Calculated properties

compound	symmetry	case	theory	remark	result	lab value
IrTiO3	R3c, No. 161	-	SevenNet-l3i5 (machine-learned potential)	-	average volume per atom 10.8 Å^3/atom	-
AlIn5PSb5	Cm, No. 8	-1% strain applied along the [100] axis	DFT (PBE)	-	average volume per atom 33.7 Å^3/atom	-
Zn4CuMn3	Cmmm, No. 65	-	WC	-	average volume per atom 12.6 Å^3/atom	-
ordered InAs0.5Sb0.5	P-4m2, No. 115	-	PET-OMAD-S+D3(BJ) (machine-learned potential)	-	average volume per atom 30.3 Å^3/atom	-
GaInNSb	P2221, No. 17	-	DFT (PBE)	-	calculated VBM–CBM gap 0.00 eV	-
Cu	-	-	DFT (PBEsol)	-	speed of sound (shear waves, polycrystal) 2.514 km s⁻¹; Debye temperature Θ_D from the average sound velocity 374.1 K	transverse speed of sound 2270 m/s (298 K, rolled), Debye temperature 315 K (3-layer polytype, calorimetric, Debye curve matched to heat capacity at half of 3R)
Al8Ni7Co	Pmmm, No. 47	-	DFT (PBEsol)	-	total magnetic moment per atom 0.03 μB per atom	-
TiZrSe2Te2	-	two-dimensional structure, in-plane ε_xx = ε_yy = +3%	r2SCAN meta-GGA	-	minimum optical phonon frequency ω_min at the Γ point (imaginary modes negative) -63.95 cm^-1	-
ordered Ge0.125Si0.875	Pm, No. 6	strained +4.5% in shear between [010] and [100]	GFN1-xTB (tight binding)	-	calculated VBM–CBM gap 0.28 eV	-
C15 CaPd2	Fd-3m	-	DFT (PBE)	-	DOS near E_F (about ±0.2 eV) 0.583 states/eV per atom	-
B2NP	Pmm2, No. 25	under an applied pressure of 1 GPa	rev-vdW-DF2	-	a-axis length 2.828 Å; b lattice parameter 6.797 Å; c lattice constant 5.046 Å; density 2.281 g cm⁻³; mean nearest-neighbour distance 1.562 Å; minimum distance from B to its nearest neighbors 1.457 Å	-
rock-salt LiCl	Fm-3m	-	PET-MAD-S 1.6 (machine-learned potential)	without LO-TO splitting	highest-frequency Γ mode without LO–TO splitting 189 cm^-1	LiCl (Fm-3m): highest zone-centre phonon 201 cm⁻¹ (film, far-infrared transmission)